Formula	Space group	System	expt.	Method	Remark	Result
VTa	Pm-3m, #221	-	-	PW91	-	formation energy 0.02 eV/atom
copper	-	-2.4% biaxial strain in the (001) plane	unstrained Cu (Fm-3m): band gap = 0 eV (a metal, no gap)	rVV10	-	calculated band gap 0.00 eV
wurtzite AlP	P63mc	-	AlP (F-43m): smallest direct gap = 3.62 eV (experimental value from Madelung's handbook)	r2SCANh	-	calculated smallest direct gap 3.452 eV
body-centered cubic metallic lithium	-	at 1 GPa	Li (Im-3m) at ambient pressure: volume = 21.05 Å³/atom (20 K, diffraction)	DFT-r2SCAN	-	volume 19.8 Å³/atom
L12 In3Sc	-	-	volume = 22.18 Å³/atom (diffraction)	DFT-PBEsol	-	volume 22.1 Å³/atom
B2 RuTi	Pm-3m, #221	-	-	DFT-PBEsol	without LO-TO splitting	highest zone-center phonon frequency 230 cm-1
Co2IrNb	P4/mmm, #123	-	-	DFT-PBEsol	-	volume 12.7 Å³/atom
AlGaN2	R-3m	-	-	WC	doubtful	hole mass (harmonic mean over directions) 0.859 m_e
GaRu	R-3m, #166	-	-	PET-OMAD-S (machine-learned potential)	-	shear modulus (Hill average) 89.59 GPa; Young's modulus (Hill average) 234.8 GPa; elastic constant C11 296.9 GPa; elastic constant C12 161.2 GPa; elastic constant C44 108.0 GPa; Poisson's ratio (Hill average) 0.310
HfSiC2	P-4m2, #115	-	-	DFT-PBEsol	without LO-TO splitting	highest zone-center phonon frequency 747 cm-1
β-beryllia	-	-	BeO (bromellite, P63mc): formation enthalpy = -598.7 kJ/mol (298 K)	DFT-PBEsol	-	formation energy -2.83 eV/atom
anatase (titania)	-	-	highest zone-centre phonon = 639 cm⁻¹ (anatase, powder, Raman)	DFT-PBEsol	without LO-TO splitting	highest zone-center phonon frequency 622 cm-1
Sr2N	R-3m	-	-	MACE-MPA-0 (machine-learned potential)	-	formation energy -0.59 eV/atom
ZnMgK2F6	Fm-3m, #225	-	-	DFT-PBEsol	-	transverse speed of sound in a polycrystal 3.378 km/s; elastic Debye temperature 476.1 K
TaP2	P6/mmm	-	TaP2 (NbAs2 type, C2/m): density = 8.41 g/cm³	DFT-r2SCAN	-	density 9.215 g/cm³; mean distance to the nearest neighbour 2.535 Å; lattice constant a 4.152 Å; lattice constant c 2.931 Å; mean distance from the P site to its 3 nearest neighbours 2.397 Å
CuAu-ordered GaAlAs2	P-4m2	-	-	DFT-r2SCAN	-	hole mass (harmonic mean over directions) 0.197 m_e